Computed values

Formula & Space group & Functional & Result & experiment \\
\hline
SrFe$_{2}$OS$_{2}$ & Pmmn, No. 59 & HSE06 & calculated E$_{g}$^dir 2.52 eV & - \\
Ti$_{2}$SnO$_{6}$ & P4$_{2}$/mnm, No. 136 & r2SCANh & calculated E$_{g}$^dir 3.01 eV; calculated E$_{g}$^SOC 3.01 eV; D$_{calc}$ 5.28 g/cm³; E$_{hull}$ (compound itself excluded from the hull) 39 meV per atom & - \\
ordered CuIn$_{0.5}$Ga$_{0.5}$S$_{2}$ & I$\bar{4}$, No. 82 & HSE06 & calculated E$_{g}$^dir 1.67 eV & - \\
TeOF2 & P21 & HSE06 & calculated E$_{g}$^dir 5.69 eV & - \\
BeSnAsP & Cc, No. 9 & HSE06 & calculated E$_{g}$^dir 1.54 eV; D$_{calc}$ 4.65 g/cm³; E$_{hull}$ (compound itself excluded from the hull) 10 meV per atom & - \\
KAgZrTe3 & P21/m & HSE06 & calculated E$_{g}$^dir 0.67 eV & - \\
GaAl$_{2}$P$_{3}$ & Cc, No. 9 & HSE06 & calculated E$_{g}$^dir 2.63 eV; calculated E$_{g}$^SOC 2.26 eV; D$_{calc}$ 2.93 g/cm³; E$_{hull}$ (compound itself excluded from the hull) 3 meV per atom & - \\
MnAl$_{2}$O$_{4}$ spinel & - & HSE06 & calculated E$_{g}$^dir 4.61 eV; D$_{calc}$ 4.18 g/cm³; E$_{hull}$ (compound itself excluded from the hull) -38 meV per atom & density 4.04 g/cm³ (galaxite, natural mineral) \\
CuInSnS$_{4}$ thiospinel & Imma, No. 74 & HSE06 & calculated E$_{g}$^dir 1.50 eV; calculated E$_{g}$^SOC 1.31 eV & CuInSnS4 (I-4): band gap 1.4 eV (nanostructure, UV-vis absorption); CuInSnS4 (alloy, Fd-3m): band gap 1.58 eV (80 K, photoluminescence) \\
ordered Mg$_{0.25}$Cd$_{0.25}$Zn$_{0.5}$S & I$\bar{4}$2m, No. 121 & HSE06 & calculated E$_{g}$^dir 3.21 eV; calculated E$_{g}$^SOC 3.18 eV & - \\
CaSc2O4 & Pnma & r2SCAN & calculated E$_{g}$^dir 4.03 eV & - \\
Bi$_{4}$GeSe$_{7}$ & P$\bar{3}$m1, No. 164 & r2SCANh & calculated E$_{g}$^dir 1.23 eV; D$_{calc}$ 7.03 g/cm³; E$_{hull}$ (compound itself excluded from the hull) 26 meV per atom & - \\
Mg2SeS & P-4m2 & HSE06 & calculated E$_{g}$^dir 3.81 eV; D$_{calc}$ 2.71 g/cm³; E$_{hull}$ (compound itself excluded from the hull) 22 meV per atom & - \\
K$_{2}$ZnSi$_{2}$O$_{6}$ & C222$_{1}$, No. 20 & HSE06 & calculated E$_{g}$^dir 5.99 eV & - \\
Ba$_{4}$BiInO$_{8}$ & Cmmm, No. 65 & HSE06 & calculated E$_{g}$^dir 3.08 eV; D$_{calc}$ 6.93 g/cm³; E$_{hull}$ (compound itself excluded from the hull) -55 meV per atom & - \\
RbNb$_{2}$PS$_{10}$ & Pc, No. 7 & HSEsol & calculated E$_{g}$^dir 2.50 eV; calculated E$_{g}$^SOC 2.50 eV; D$_{calc}$ 3.04 g/cm³; E$_{hull}$ (compound itself excluded from the hull) -22 meV per atom & - \\